With PBE, we obtain for trigonal ordered Sn₀.₂₅Si₀.₂₅Ge₀.₅ [P3m1] (+1% biaxial strain in the (0001) plane) a volume of 26.3 Å³/atom.
With PBEsol, we obtain for monoclinic ScLiN₂F₂ [P2₁/c] a density of states within about 0.4 eV of the Fermi level of 0.394 states/eV per atom.
With AM05, we obtain for NaCrO2 [C2/m] a net moment of 0.00 μB/atom.
With r²SCAN, we obtain for cubic vanadium carbide a volume of 9.0 Å³/atom. Measurements on it find a volume of 9.14 Å³/atom (diffraction).
With MACE-MPA-0 (machine-learned potential), we obtain for Zr2TiNiSi4 [Pm] (-4.5% biaxial strain in the (100) plane) an energy relative to the unstrained cell of 48.33 meV/atom and a mean in-plane stress, positive in tension of -12.14 GPa.
Calculations on trigonal Ga₂InBP₄ [P3m1] (P3m1 order with 10% unlike pairs) with PET-MAD-S 1.6 (machine-learned potential) yield an energy of formation of -0.21 eV/atom.
Calculations on orthorhombic TiHfN [Pmn2₁] (+0.8% uniaxial strain along [010]) with r²SCAN yield a density of states within about 0.2 eV of the Fermi level of 0.428 states/eV per atom, an energy relative to the unstrained cell of 0.486 meV/atom and a uniaxial stress, positive in tension of 1.016 GPa.
With PBE, we obtain for rhombohedral ordered LiTa₀.₅Nb₀.₅O₃ [R3̄] a bulk modulus of 142 GPa.